Crystal  Symmetry  System  Theory  Remark  Result  experiment
cubic perovskite SrNbO3  Pm-3m, No. 221  bands: r2scan, kelvin: 600  r²SCAN+DMFT on the frontier bands at 600 K, paramagnetic  -  band gap in the paramagnetic state (frontier-band DMFT) 0.0 eV; quasiparticle mass renormalisation factor from DMFT in the frontier-band subspace 1.4  -
monoclinic Ba3In2P4  C2/c, No. 15  -  strained cells' levels (r²SCAN, without spin-orbit coupling)  -  valence-band deformation potential 1.9 eV  -
orthorhombic Ti3B4  Immm, No. 71  -  G0W0 from r²SCAN  -  τe at 2 eV (G₀W₀) 8.5 fs; G0W0 electron inelastic mean free path at 2 eV 3.6 nm; G0W0 electron inelastic mean free path at 5 eV 0.5 nm; τh at 2 eV (G₀W₀) 7.5 fs; G0W0 hole inelastic mean free path at 2 eV 2.2 nm  -
scheelite-type AgReO4  -  -  r²SCAN, of the electrons alone, at long wavelengths  -  birefringence 0.006; index of refraction (n) 2.069  -
sillenite-type Bi12AlO20  -  (110) surface  r²SCAN+rVV10  -  electron work function 5.29 eV  -
scheelite-type KTcO4  -  -  DFT-r2SCAN  -  a-axis lattice thermal conductivity at room temperature (r2SCAN, phonon BTE) 0.91 W/mK; lattice thermal conductivity along the b axis at room temperature (BTE, r2SCAN) 0.91 W/mK; κL along c at room temperature (r2SCAN-BTE) 0.89 W/mK; phonon MFP at 50% of cumulative κL at room temperature from the Boltzmann transport equation with r2SCAN 6.7 nm; average lattice thermal conductivity κL at room temperature without isotope scattering (Boltzmann transport equation, r2SCAN) 0.91 W/mK; 4-phonon to total scattering rate ratio for heat-carrying modes (phonon BTE, r2SCAN, 300 K) 25.7 %  -
antiperovskite Fe3RhN  Pm-3m, No. 221  -  DFT-r2SCAN  -  maximum local magnetic moment 2.74 μB; magnetisation μ0M 1.98 T; absolute DOS spin polarization at EF 78 %; energy by which FM order is favored over the best competing order 116 meV per magnetic atom  net moment 1.66 μB/atom (from the saturation magnetisation)
orthorhombic Cd3SeS2  Cmc21, No. 36  temperature: 300  derived from AMSET without the carriers' screening of phonons (r²SCAN's bands fitted to HSE06's, with spin-orbit coupling), and from the phonons' Boltzmann equation (r²SCAN+rVV10)  -  n-type zT_max at 600 K with κ_lat extrapolated from 300 K 0.089  -
NaTbO2  I41/amd  -  DFT-r2SCAN  -  atomic volume 13.8 Å^3/atom  -
orthorhombic Zr4Ni3Rh  Pmm2, No. 25  -  DFT-r2SCAN  -  density ρ 7.86 g/cc; energy above the convex hull of competing phases 11 meV/atom; E_coh per atom 5.80 eV per atom; density of states at the Fermi energy 0.68 per eV per atom  -
Sm3CuGeS7  P63  -  r²SCANh  4f levels left out  theoretical lowest direct bandgap 2.84 eV; theoretical fundamental gap including spin–orbit effects 2.59 eV  band gap 2.29 eV (hexagonal, approximate)
tetragonal Ag2CuSbS4  I-4, No. 82  temperature: 300  Boltzmann equation in the hybrid HSE06  -  average κL at room temperature (HSE06, BTE) 0.86 W/mK; κL along the lowest-κ direction at room temperature (HSE06, BTE) 0.81 W/mK; HSE06 Boltzmann-transport lattice thermal conductivity anisotropy (highest/lowest direction) at room temperature 1.10; HSE06-BTE average phonon linewidth normalized by frequency at room temperature 5.40 %; relative coherence contribution to the lattice thermal conductivity at room temperature (BTE, HSE06) 14.00 %  -
monoclinic SrCaTi2Ge2O10  P21, No. 4  -  DFT-r2SCAN  -  bulk modulus K 115 GPa  -
tetragonal BeCdSi2Sb4  I-4, No. 82  -  DFT-HSE06  -  theoretical electronic band gap 1.00 eV  -
Cu6As4S9  P1  -  DD-RSH-CAM with spin-orbit coupling  -  theoretical smallest vertical gap relative to the band gap Eg, both from DD-RSH-CAM 0.02 eV  -
LaCuSi  P63/mmc  -  phonons alone in PBEsol, at 300 K  -  300 K mean free path of conduction electrons 8.0 nm  -
Ag2ZnIn2S5  Cm  -  DFT-r2SCAN  -  density ρ 4.75 g/cc; energy above the convex hull of competing phases 21 meV/atom; E_coh per atom 3.31 eV per atom  -
Mn6Ni16Si7 G-phase  -  -  DFT-r2SCAN  -  mean absorption cross section per unit volume of a small sphere in water at wavelengths from 400 to 700 nm 15.7 μm² per μm³  -
Pd4Ge  P-421c  -  r²SCAN, from the Fermi surface  -  ⟨ωp⟩ 3.53 eV  -
hexagonal Zr5Pb3  P63/mcm, No. 193  (10-12) surface  DFT-r2SCAN  -  specific surface energy 1.37 J/m²  -
monoclinic Nb2O3  C2/c, No. 15  -  r²SCANh  -  theoretical electronic band gap 0.00 eV  -
Li8GeO6  P63cm  wavelength: 193, thickness: 2000, diameter: 50, bias: 3, gap: HSE06, bands: semilocal, shift: 0.75  HSE06, with r²SCAN's spin-orbit correction and a shift set by hand  with an input set by hand  theoretical band gap energy Eg of the photodiode material 6.24 eV  -
orthorhombic SrCu3O4  Cmmm, No. 65  -  r²SCAN+U  -  proportion of the positive part of the thermal expansion coefficient α at room temperature cancelled by phonons with Grüneisen parameter γ < 0, from r2SCAN with a Hubbard U correction 1 %; average linear thermal expansion coefficient at room temperature from r2SCAN+U in the full quasi-harmonic approximation 12.6 ×10⁻⁶ K⁻¹; strength of the thermoelastic relaxation at room temperature from r2SCAN with a Hubbard U correction 10.48 parts per thousand  -
ilmenite-type NaNbO3  -  (0001) surface  r²SCAN+rVV10  -  specific surface energy 0.57 J/m²  -